Simulation summary

Compound  Space group  Case  Theory  Remark  Result  lab value
Sc2Mn2N3Cl3  P-6m2  -  DFT (PBE)  -  lattice constant a 3.580 angstrom; cell parameter along the c axis 14.64 angstrom; calculated density 3.557 g cm⁻³; ⟨dNN⟩ 2.200 angstrom  -
SnPdAg2  Pm, #6  +0.8% uniaxial deformation along [100]  DFT (PBE)  -  lattice constant a 5.276 angstrom; unit cell dimension b 4.751 angstrom; cell parameter along the c axis 5.855 angstrom; calculated density 9.981 g cm⁻³; ⟨dNN⟩ 2.843 angstrom; shortest Ag nearest-neighbour distance 2.870 angstrom  -
LaMnSi2  Cmcm  +2.4% biaxial strain in the (100) plane  LAK  -  electronic DOS in a window of about ±0.2 eV centered on the Fermi energy 0.469 states/eV per atom; spin polarisation in the vicinity of the Fermi level -19.24 %; max. atomic spin moment ms 3.462 Bohr magnetons  unstrained LaMnSi2 (Cmcm): ordered moment = 2.07 μB (for Mn, 2 K, neutron powder diffraction)
GeSi3  P3m1, #156  under biaxial strain of +2.4% in the (0001) plane  GW (G0W0 from PBE)  -  calculated band-gap energy 0.74 eV  -
Ga2STe2  -  nanosheet, keeping the Sb2STe2 lattice  DFT (PBE)  doubtful  WF 6.01 eV  -
Ga3Au3Hf2  Amm2, #38  -1.6% uniaxial deformation along [001]  DFT (PBEsol)  -  atomic volume 17.1 Å^3/atom  -
FeCo2Pd  P4mm  -  SevenNet-0 (machine-learned potential)  -  atomic volume 12.3 Å^3/atom  -
W2InCuO8  P2, #3  -1% uniaxial deformation along [001]  DFT (PBEsol)  -  calculated band-gap energy 0.66 eV  -
willemite-II Si3N4  I-43d, #220  -1.5% uniaxial deformation along [111]  DFT (PBEsol)  -  calculated Eg (direct) 3.991 eV  unstrained Si3N4 (Fd-3m): band gap = 5.05 eV
Zn3Si2GeN6  P31m, #157  -0.8% uniaxial deformation along [11-20]  PET-OMat-S (machine-learned potential)  -  atomic volume 11.1 Å^3/atom  -
Pd3Sn  P-6m2  -  SevenNet-0 (machine-learned potential)  -  atomic volume 17.6 Å^3/atom  Pd3Sn (Pm-3m): volume = 15.71 Å³/atom (diffraction)
AlScLa2O6  R-3, #148  under biaxial strain of -1% in the (0001) plane  PET-OMat-S (machine-learned potential)  -  atomic volume 12.2 Å^3/atom  -
Hf2AlInO6  P4/mmm, #123  keeping the LiAlHf2O6 lattice  DFT (PBEsol)  -  calculated band-gap energy 0.00 eV  -
Ti2HfN3  Immm, #71  -  DFT (PBE)  -  atomic volume 10.4 Å^3/atom  -
Au2SiPSb  Amm2  -  DFT (PBEsol)  -  calculated density 9.004 g cm⁻³; ⟨dNN⟩ 2.417 angstrom; lattice constant a 10.25 angstrom; unit cell dimension b 3.533 angstrom; cell parameter along the c axis 11.71 angstrom; average first-shell bond length around the Si site 2.452 angstrom  -
AlGaCu2O4  P-3m1, #164  under biaxial strain of +3% in the (0001) plane  DFT (PBE)  -  lowest Γ-point phonon frequency excluding acoustic modes (imaginary reported as negative) 61.16 cm-1  -
CrNaSe2  R-3m, #166  -  DFT (PBE)  -  atomic volume 21.1 Å^3/atom  volume = 20.50 Å³/atom (300 K, diffraction)
CdCl2  R-3m  +3% shear strain between [1-100] and [0001]  rev-vdW-DF2  -  calculated band-gap energy 3.21 eV  unstrained CdCl2 (R-3m): band gap = 6.4 eV (single crystal, near-normal-incidence reflectance)
rock-salt KBr  Fm-3m, #225  -  PBE+D3  -  average electron effective mass 0.39 m_0  electron mass = 0.7 m_e (polaron mass, low temperature, cyclotron resonance)
Mg2ZnO3  P-6m2  -1% biaxial strain in the (0001) plane  r2SCAN meta-GGA  -  average electron effective mass 0.33 m_0  -
Mg3ZnO4  Pm-3m  -  HSE06 hybrid DFT  -  calculated Eg (direct) 4.913 eV  -
ZrHfO4  P4/mmm, #123  -  MACE-MPA-0 (machine-learned potential)  -  atomic volume 11.2 Å^3/atom  -
FeBC  P63mc, #186  under biaxial strain of -0.5% in the (11-20) plane  DFT (PBE)  -  lattice constant a 2.713 angstrom; cell parameter along the c axis 7.448 angstrom; calculated density 5.486 g cm⁻³; ⟨dNN⟩ 1.744 angstrom; shortest Fe nearest-neighbour distance 2.022 angstrom; maximum first-shell Fe–neighbour separation r_max 2.319 angstrom  -
MoWSe3Te  P3m1, #156  -0.75% uniaxial deformation along [1-100]  PBE+D3(BJ)  -  average transverse strain 0.132 %  -
Ti2CaSrO6  Cmmm, #65  +2% biaxial strain in (001), no Poisson relaxation  r2SCAN meta-GGA  doubtful  strain energy Es 11.47 meV per atom  -
KLaSn2S6  P4/mmm  -  PET-OMat-S (machine-learned potential)  -  ΔEf -0.83 eV atom⁻¹  -
Fe4Se3Te  Pmm2, #25  -  DFT (PBEsol)  -  Fermi-level density of states 0.999 states/eV per atom; max. atomic spin moment ms 1.867 Bohr magnetons  -
Al5Ni  R-3c, #167  -  DFT (PBEsol)  -  atomic volume 14.7 Å^3/atom  -
FeMoP2  P-3m1, #164  -  MACE-MPA-0 (machine-learned potential)  -  ΔEf -0.53 eV atom⁻¹  -
InPtZn  Imma  -1.2% uniaxial strain along [001]  PET-OMat-S (machine-learned potential)  -  strain energy Es 0.967 meV per atom; axial stress under uniaxial loading (tensile positive) -1.319 GPa  -
Ti8C5  R-3m, #166  under biaxial strain of -1.5% in the (0001) plane  r2SCAN meta-GGA  -  electronic DOS in a window of about ±0.4 eV centered on the Fermi energy 0.464 states/eV per atom; strain energy Es 8.239 meV per atom; avg. in-plane stress (+ = tension) -7.020 GPa  -
Ga7InSe7S  P3m1, #156  under +2.25% shear between [1-100] and [0001]  r2SCAN+D3(BJ)  -  average electron effective mass 0.16 m_0  -